Computed values

Formula & Space group & System & Theory & Calculated largest spacing between adjacent energy levels near the Fermi level [eV] & Calculated energy gap between occupied and unoccupied states [eV] & measured \\
\hline
M'-YTaO4 & - & neutral Y monovacancy, 24-atom cell & PBE & 3.185 & 0.138 & YTaO4 (P2/c): optical gap = 5.1 eV (at an unstated temperature, from absorption and luminescence, on a powder) \\
Mg2SSe & C2/m & neutral S monovacancy, under -2.4% of biaxial strain in the (11-20) plane ({110} on the underlying cubic axes), 72-atom cell & HSE06@PBE & 1.754 & 1.754 & - \\
Cs2SiAs2 & Ibam & - & r²SCAN & 1.437 & 1.437 & - \\
WZ GaAs & - & Sc incorporated on the Ga sublattice, 1 in 24 & PBEsol & 0.555 & 0.555 & undoped GaAs (phase not stated): band gap = 1.4 eV (n+ layer, rounded value) \\